First-principles data

## Heusler SnTiPd2 (No. 225)
BLYP results
unit cell dimension a: 6.581 Å
experimental value: a = 6.335 Å (cubic MnCu2Al-type full Heusler, 300 K, powder XRD)